First-principles data

## HfNb2TaC4 [R3m], fixed HfNb2VC4 cell
DFT-r2SCAN results
electronic DOS in a window of about ±0.2 eV centered on the Fermi energy: 0.273 states/eV per atom

## Ni12HgAl3 [P4/mmm]
DFT-PBE results
cell volume per atom: 11.8 Å3/atom

## zinc tin trioxide (ZnSnO3) [R3m], under biaxial strain of +2.4% in the (0001) plane, other dimensions fixed
DFT (LDA) results
lowest zone-center optical phonon frequency (negative if imaginary): 124.6 cm-1

## TaNbO5 [Pm], under uniaxial strain of -0.75% in the [001] direction
DFT-PBE results
remark: doubtful
harmonic average of the effective mass of holes over crystal directions: 2.119 m_e

## WMoRu3Co3 [Pm]
SevenNet-l3i5 (machine-learned potential) results
cell volume per atom: 13.2 Å3/atom

## HfGeTi2O8 [Pmm2]
DFT-r2SCAN results
remark: doubtful: it includes the strain energy of another functional's geometry
enthalpy of formation: -2.89 eV atom⁻¹

## H4InNF4 [I4/mcm]
PBEsol+D3(BJ) results
calculated min. direct gap: 3.964 eV

## AgPAsI [Pmm2]
r2SCAN+rVV10 results
electronic DOS in a window of about ±0.2 eV centered on the Fermi energy: 0.351 states/eV per atom
Fermi-surface average of v_F: 7.465 10⁵ m/s

## alumotantite (aluminum orthotantalate), biaxially strained by +0.8% in the (010) plane
DFT-PBEsol results
lowest zone-center optical phonon frequency (negative if imaginary): 83.61 cm-1

## sodium bismuth disulfide (NaBiS2) [C2/m]
MACE-MPA-0 (machine-learned potential) results
ΔE relative to the I41/amd configuration: -26.68 meV atom⁻¹

## Zn3PbSn2P6 [P-4m2], -2.4% biaxial strain in the (100) plane
SevenNet-l3i5 (machine-learned potential) results
cell volume per atom: 23.2 Å3/atom

## iron monosulfide (FeS), 2D sheet, uniaxially strained in-plane by +1.5%, normal to a shortest lattice vector
DFT-PBEsol results
electronic DOS in a window of about ±0.2 eV centered on the Fermi energy: 0.501 states/eV per atom
energy relative to the unstrained structure: 0.649 meV atom⁻¹
in-plane uniaxial stress (+ tensile, − compressive): 0.655 N/m

## hafnium germanate (HfGeO4) [P-421m], biaxially strained by +2.4% in the (001) plane
PW91 results
calculated VBM–CBM gap: 2.17 eV

## 21R-SiC [R3m], -1.6% biaxial strain in the (0001) plane
GFN1-xTB (tight binding) results
harmonic average of the effective mass of holes over crystal directions: 1.069 m_e
measured: SiC (6H, P63mc): hole mass 1 m_e (p-type, Hall measurements)

## Li2BiAsF12 [P-1], biaxially strained by +1.6% in the (001) plane
B3LYP results
calculated min. direct gap: 4.971 eV

## tungsten(IV) selenide (WSe2), 2D sheet, in-plane ε_xx = ε_yy = -1%
MACE-MPA-0+D3(BJ) (machine-learned potential) results
energy relative to the unstrained structure: 2.763 meV atom⁻¹
average in-plane stress σ_2D (+ tensile, − compressive): -1.447 N/m

## Pt3LiPd [P2/m]
DFT-PBEsol results
cell volume per atom: 14.3 Å3/atom

## KFeSe2 [C2/c]
MACE-MPA-0 (machine-learned potential) results
remark: doubtful: it relaxed to a cell whose proportions differ from the given one's by over 8%
enthalpy of formation: -0.66 eV atom⁻¹

## α-CsCl [Pm-3m], at 1 GPa
GW (G₀W₀@LDA) results
calculated VBM–CBM gap: 7.87 eV
measured: CsCl (Pm-3m) at ambient pressure: band gap 8.3 eV

## EuPr2S4 [I-42d]
PBE+U results
enthalpy of formation: -2.37 eV atom⁻¹

## CoAg2Cu [Pmm2], biaxially strained by -1.5% in the (001) plane
PET-OMat-S (machine-learned potential) results
cell volume per atom: 14.6 Å3/atom

## AsSbSeTe2 [Imm2]
PET-MAD-S 1.6 (machine-learned potential) results
enthalpy of formation: 0.09 eV atom⁻¹

## TaNbN2 [P3m1]
DFT-PBEsol results
enthalpy of formation: -1.32 eV atom⁻¹

## VNbCN [P3m1], under biaxial strain of +3% in the (0001) plane, other dimensions fixed
DFT-r2SCAN results
electronic DOS in a window of about ±0.2 eV centered on the Fermi energy: 0.592 states/eV per atom
Fermi-surface average of v_F: 3.328 10⁵ m/s
energy relative to the unstrained structure: 39.20 meV atom⁻¹
average in-plane stress (tensile positive): 19.95 GPa

## AuCu [P-6m2]
DFT-PBE results
electronic DOS in a window of about ±0.2 eV centered on the Fermi energy: 0.309 states/eV per atom
Fermi-surface average of v_F: 11.03 10⁵ m/s

## Mo3Cr3Si2 [R32], -1.5% uniaxial strain along [0001]
DFT-r2SCAN results
cell volume per atom: 12.9 Å3/atom

## Mg5Zn2O7 [R-3m]
DFT-PBEsol results
harmonic average of the effective mass of holes over crystal directions: 1.091 m_e

## HfVS4, sheet
r2SCAN+rVV10 results
work function Φ: 6.23 eV

## α-bismuth iron oxide, biaxially strained by +3% in the (0001) plane
DFT-PBEsol results
largest atomic spin magnetic moment: 3.647 Bohr magnetons
average in-plane stress (tensile positive): 8.534 GPa
measured: unstrained BiFeO3 (perovskite, R3c): ordered moment 3.7 μB (for Fe, neutron diffraction)

## lithium manganese dioxide (LiMnO2) [P-1]
CHGNet 0.3.0 (machine-learned potential) results
cell volume per atom: 9.7 Å3/atom
measured: LiMnO2 (Pmmn): volume 9.24 Å³/atom (diffraction)

## MgZn7S6Se2 [P3m1]
PET-MAD-S 1.6 (machine-learned potential) results
cell volume per atom: 20.7 Å3/atom

## Mg2Cd4S3Te3 [P3m1]
DFT (LDA) results
CBM effective mass: 0.11 m_e